{"compound": "HgO", "space_group": "P3221", "system": "Co substituting for Hg, 8.33% Co", "method": "SOGGA11-X", "remark": "doubtful", "theoretical widest band gap in the vicinity of the Fermi level [eV]": 3.657, "measured": "undoped HgO (Pnma): band gap = 2.15 eV (300 K)"}
{"compound": "Rb5SrK2Zn4Ge4", "space_group": "P1", "system": "close pair", "method": "GGA-PBEsol", "theoretical widest band gap in the vicinity of the Fermi level [eV]": 0.255, "theoretical energy gap between occupied and unoccupied states [eV]": 0.000}
{"compound": "WO3", "space_group": "P4/nmm", "method": "HSEsol", "theoretical widest band gap in the vicinity of the Fermi level [eV]": 1.708, "theoretical energy gap between occupied and unoccupied states [eV]": 1.708, "measured": "WO3 (P21/c): band gap = 2.8 eV (n-type)"}
{"compound": "Ga5AlP5As", "space_group": "P3m1", "system": "Si substituting for P (site 1 of 5), 1 in 15", "method": "HSE06 hybrid DFT", "theoretical widest band gap in the vicinity of the Fermi level [eV]": 1.558, "theoretical energy gap between occupied and unoccupied states [eV]": 0.000}
{"compound": "sodium silver sulfide (NaAg₃S₂)", "space_group": "Fd3̄m", "system": "gold incorporated on the silver sublattice, 1 out of 12", "method": "BLYP", "theoretical widest band gap in the vicinity of the Fermi level [eV]": 0.941, "theoretical energy gap between occupied and unoccupied states [eV]": 0.941}
{"compound": "wurtzite ZnSe", "system": "germanium incorporated on the selenium sublattice, 1 out of 18", "method": "HSE06 hybrid DFT", "theoretical widest band gap in the vicinity of the Fermi level [eV]": 0.726, "theoretical energy gap between occupied and unoccupied states [eV]": 0.726, "total spin magnetic moment of the cell [μB]": 2, "largest atomic spin magnetic moment [μB]": 0.480, "measured": "undoped ZnSe (wurtzite, P63mc): band gap = 2.8 eV (0 K, direct)"}
{"compound": "ordered Mg₀.₂₅Cd₀.₇₅Te", "space_group": "Cm", "method": "r²SCAN+D3(BJ)-ATM", "theoretical widest band gap in the vicinity of the Fermi level [eV]": 1.627, "theoretical energy gap between occupied and unoccupied states [eV]": 1.627}
{"compound": "sodium mercury selenide (Na₂HgSe₂)", "space_group": "I4/mmm", "system": "cadmium incorporated on the sodium sublattice, 1 out of 10", "method": "HSE06 hybrid DFT", "theoretical widest band gap in the vicinity of the Fermi level [eV]": 1.179, "theoretical energy gap between occupied and unoccupied states [eV]": 0.000}
{"compound": "ordered ZrGe₁.₅Si₀.₅N₄", "space_group": "Imm2", "system": "neutral missing germanium atom (4-fold site), 28 atoms/cell", "method": "HSE06 hybrid DFT", "remark": "doubtful: the cell, or its vacuum, may be too small for this result", "theoretical widest band gap in the vicinity of the Fermi level [eV]": 1.413, "theoretical energy gap between occupied and unoccupied states [eV]": 0.000}
{"compound": "ordered Mg₀.₅Cd₀.₅S", "space_group": "P3m1", "system": "neutral missing sulfur atom (next to 3 Cd and 1 Mg), 32 atoms/cell", "method": "revM06", "theoretical widest band gap in the vicinity of the Fermi level [eV]": 3.294, "theoretical energy gap between occupied and unoccupied states [eV]": 3.294}
{"compound": "Sr₂YAsO₆", "space_group": "R3̄", "method": "M11", "theoretical widest band gap in the vicinity of the Fermi level [eV]": 11.60, "theoretical energy gap between occupied and unoccupied states [eV]": 11.60}
{"compound": "ordered ZnSiP₀.₅As₁.₅", "space_group": "C2", "system": "tellurium incorporated on the phosphorus sublattice, 1 out of 4", "method": "r²SCAN+SOC", "theoretical widest band gap in the vicinity of the Fermi level [eV]": 1.273, "theoretical energy gap between occupied and unoccupied states [eV]": 0.000}
{"compound": "Ge6SnSe8", "system": "neutral Sn-on-Se antisite (next to 2 Ge and 1 Sn) in a sheet, 30-atom cell", "method": "HSE06 hybrid DFT", "theoretical widest band gap in the vicinity of the Fermi level [eV]": 0.758, "theoretical energy gap between occupied and unoccupied states [eV]": 0.758}
{"compound": "ordered InTe₀.₅Se₀.₅", "space_group": "P6̄m2", "method": "HSE06+D3(BJ)", "theoretical widest band gap in the vicinity of the Fermi level [eV]": 0.530, "theoretical energy gap between occupied and unoccupied states [eV]": 0.530}
{"compound": "La2ZrTiO7", "space_group": "Imma", "system": "neutral La-on-Zr antisite, 44-atom cell", "method": "HSE06 hybrid DFT", "theoretical widest band gap in the vicinity of the Fermi level [eV]": 3.871, "total spin magnetic moment of the cell [μB]": 1, "largest atomic spin magnetic moment [μB]": 0.250}
{"compound": "bismuth oxide (BiO₂)", "space_group": "C2/c", "method": "GGA-PBEsol", "remark": "doubtful: it relaxed to a cell whose proportions differ from the given one's by over 8%", "theoretical widest band gap in the vicinity of the Fermi level [eV]": 1.175, "theoretical energy gap between occupied and unoccupied states [eV]": 1.175, "measured": "band gap = 2.0 eV (powder)"}
{"compound": "Ta2VO6", "space_group": "P42/mnm", "system": "Ti substituting for Ta, 1 in 8", "method": "r²SCAN+D3(BJ)", "remark": "not the ground state", "theoretical widest band gap in the vicinity of the Fermi level [eV]": 0.236, "theoretical energy gap between occupied and unoccupied states [eV]": 0.000}
{"compound": "barium indium chromium fluoride (BaInCrF₆)", "space_group": "P3m1", "method": "HSE06 hybrid DFT", "theoretical widest band gap in the vicinity of the Fermi level [eV]": 4.020, "theoretical energy gap between occupied and unoccupied states [eV]": 4.020, "largest atomic spin magnetic moment [μB]": 2.859}
{"compound": "ordered Ga₀.₃₇₅Al₀.₆₂₅P", "space_group": "Amm2", "method": "r²SCAN+D3(BJ)-ATM+SOC", "theoretical widest band gap in the vicinity of the Fermi level [eV]": 1.851, "theoretical energy gap between occupied and unoccupied states [eV]": 1.851}
{"compound": "silver tin telluride (Ag₂SnTe₃)", "space_group": "Cc", "system": "neutral missing silver atom (site 1 of 2), 36 atoms/cell", "method": "HSE06 hybrid DFT", "theoretical widest band gap in the vicinity of the Fermi level [eV]": 0.360, "measured": "undoped Ag2SnTe3 (phase not stated): band gap = 0.08 eV (thermal gap, transport)"}
{"compound": "ordered In₀.₄Al₀.₆N", "space_group": "I4̄m2", "system": "neutral aluminum on the indium site, 50 atoms/cell", "method": "TASK", "theoretical widest band gap in the vicinity of the Fermi level [eV]": 2.668, "theoretical energy gap between occupied and unoccupied states [eV]": 2.668}
{"compound": "SrLuCuSe3", "space_group": "Cmcm", "method": "HSE06 hybrid DFT", "theoretical widest band gap in the vicinity of the Fermi level [eV]": 1.987, "theoretical energy gap between occupied and unoccupied states [eV]": 1.987}
{"compound": "HfZrN₂O", "space_group": "I4mm", "method": "HSE06 hybrid DFT", "theoretical widest band gap in the vicinity of the Fermi level [eV]": 2.845, "theoretical energy gap between occupied and unoccupied states [eV]": 2.845}
{"compound": "TiO2-II", "space_group": "Pbcn", "system": "Fe substituting for Ti, 1 in 8", "method": "PBE0", "theoretical widest band gap in the vicinity of the Fermi level [eV]": 2.200, "theoretical energy gap between occupied and unoccupied states [eV]": 2.200, "total spin magnetic moment of the cell [μB]": 4, "largest atomic spin magnetic moment [μB]": 3.527, "measured": "TiO2 (Pbcn): band gap = 3.18 eV (powder, nanostructure, valence-loss EELS and UV-VIS diffuse reflectance)"}